Computed values

PtIr₂Fe (space group I4̄m2, #119) / r2SCAN / net magnetic moment μ 0.93 μ_B/atom
VAcOSe₂ (space group C2/m, #12) / HSE06 / computed band-gap energy 0.68 eV
In₅LaBa₄ (space group P4/mmm, #123) / r2SCAN / average Bader charge of Ba 1.13 e / average Bader charge of La 1.22 e / average Bader charge of In -1.14 e
C₁₉H₁₄FN₃O₃ (space group P1̄, #2) / r²SCAN+rVV10 / minimum H–N interatomic distance 1.02 Å / minimum C–H interatomic distance 1.08 Å / minimum C–N interatomic distance 1.16 Å / minimum O–N interatomic distance 1.24 Å / nearest-neighbour C–C distance 1.35 Å / minimum C–O interatomic distance 1.35 Å
Sc6Ni7Al16 (space group Fm-3m) / r2SCAN / shear modulus 81.7 GPa / E-modulus 201 GPa / Poisson ratio 0.23 / mass density 4.24 g/cc / bulk modulus B 123 GPa / universal elastic anisotropy index 0.17
Ta₂BAs (space group P6₃/mmc, #194) / r2SCAN / tantalum 5d occupation number per atom 3.9 / barycentre of the filled part of the Ta 5d band referenced to the Fermi energy -3.26 eV / boron 2p occupation number per atom 2.6 / barycentre of the filled part of the B 2p band referenced to the Fermi energy -3.35 eV / arsenic 4s occupation number per atom 1.5 / barycentre of the filled part of the As 4s band referenced to the Fermi energy -11.88 eV
Cu₃Y₅ (space group P4/mmm, #123) / r2SCAN / yttrium 4d occupation number per atom 2.2 / barycentre of the filled part of the Y 4d band referenced to the Fermi energy -1.60 eV / copper 3d occupation number per atom 9.7 / barycentre of the filled part of the Cu 3d band referenced to the Fermi energy -3.21 eV
AlLa₃Ge₃ (space group Imm2, #44) / r2SCAN / lanthanum 5d density of states at the Fermi energy per eV per lanthanum atom 0.62 / lanthanum 4f density of states at the Fermi energy per eV per lanthanum atom 0.086 / aluminum 3p density of states at the Fermi energy per eV per aluminum atom 0.17 / germanium 4s density of states at the Fermi energy per eV per germanium atom 0.035 / germanium 4p density of states at the Fermi energy per eV per germanium atom 0.20
SnCuCo₂Ge (space group Pmma, #51) / r2SCAN / bandgap calculated with spin–orbit coupling (SOC) 0.00 eV
TiTe₂ (titanium ditelluride) (space group P6₃mc, #186) / r²SCAN+rVV10 / shear modulus 16.5 GPa / E-modulus 41.7 GPa / Poisson ratio 0.26 / mass density 6.03 g/cc / bulk modulus B 26.5 GPa / universal elastic anisotropy index 1.8; vs lab value: TiTe2 (1T, CdI2-type trigonal, P-3m1): bulk modulus 28.6 GPa (powder, high-pressure synchrotron XRD); TiTe2 (hexagonal, P-3m1): density 6.34 g/cm³
Zn₆Cu₂Ir (space group P3̄m1, #164) / r2SCAN / ω_p 6.63 eV / rms Fermi velocity ⟨v_F²⟩^(1/2) 8.64 ×10⁵ m/s / λ × ρ_0 10.4 ×10⁻¹⁶ Ω m² / smallest intraband plasma frequency 5.97 eV / max. plasma freq. 6.93 eV / ρλ product along the best axis 9.70 ×10⁻¹⁶ Ω m²
Cs2Pb2Te2Se (space group C2/m) / r²SCAN+rVV10 / cesium 5p occupation number per atom 6.0 / occupied Cs 5p band center relative to the valence band maximum -9.36 eV / lead 6s occupation number per atom 1.9 / occupied Pb 6s band center relative to the valence band maximum -8.07 eV / lead 6p occupation number per atom 1.9 / tellurium 5s occupation number per atom 1.8
MgNiMn3O8 (space group R-3m) / r²SCAN+U / shear modulus 74.3 GPa / E-modulus 184 GPa / Poisson ratio 0.24 / mass density 4.47 g/cc / bulk modulus B 110 GPa / universal elastic anisotropy index 1.3
ordered BiIn₂.₂₅Ga₀.₇₅S₆ (space group Pm, #6) / r²SCAN+rVV10 shifted to the HSE06 gap / computed absorption edge offset above E_g 0.29 eV / threshold energy for direct absorption of 10 per micrometer 3.23 eV / direct optical absorption coefficient α at λ = 589 nm 0.00 per μm / ideal solar cell efficiency η (thickness L = 0.5 μm, direct absorption) 5.4 %
Ru₂O₂F₃ (space group C2/c, #15) / r2SCAN / elastic constant C11 277 GPa / elastic constant C12 85.0 GPa / elastic constant C13 66.5 GPa / elastic constant C22 198 GPa / elastic constant C23 103 GPa / elastic constant C33 171 GPa
ordered HgSe₀.₅S₀.₅ (space group P3m1, #156) / r²SCAN+rVV10 / fraction of incident sunlight absorbed by an opaque specimen 73 % / daylight transmission at 10 nm thickness 59 % / width of the hyperbolic region 0.00 eV / average interband ε₂ between 800 and 2500 nm 3.3
Zr₅ScN₆ (space group C2/m, #12) / r2SCAN / colour parameter L* 96 / CIELAB a* -6 / color parameter b* 17 / C*_ab 18
trigonal Bi₂Ge₂Te₅ / r²SCAN+rVV10 / absolute value of the nuclear quadrupole coupling constant of germanium 8.79 MHz / position of the highest-frequency peak in the germanium NQR spectrum 1.47 MHz
In₂IrRh (space group P4/mmm, #123) / r2SCAN / density of states at the Fermi energy 0.43 per eV per atom
C₁₂H₇LaN₂O₇ (space group Cc, #9) / r²SCAN+rVV10 / density-of-states mass of conduction electrons 4.4 mₑ / electron effective density of states (Nc) at 300 K 2.3e+20 cm^-3 / energy separation to the next conduction band 0.36 eV / m_h* 11 mₑ / density-of-states mass m_d* for holes 11 mₑ / effective density of states for holes at T = 300 K 9.7e+20 cm^-3
La4CuSn8 (space group Pmm2) / r2SCAN / elastic constant C44 39.2 GPa / elastic constant C55 39.7 GPa / elastic constant C66 49.7 GPa
Cu9ZnAl2 (space group P4/mmm) / r2SCAN / main component V_zz of the EFG tensor at Al -0.09 ×10²¹ V/m² / η of the EFG at Al 0.00 / absolute value of the nuclear quadrupole coupling constant of aluminum 0.311 MHz / position of the highest-frequency peak in the aluminum NQR spectrum 0.093 MHz
Ca2PdAuN (space group P4/mmm) / r2SCAN / colour parameter L* 77 / CIELAB a* 3 / color parameter b* 11 / C*_ab 11
GaNbTi₂ (space group P4/mmm, #123) / r2SCAN / avg. Bader vol. (Ti) 12.1 Å³ / avg. Bader vol. (Nb) 20.6 Å³ / avg. Bader vol. (Ga) 20.8 Å³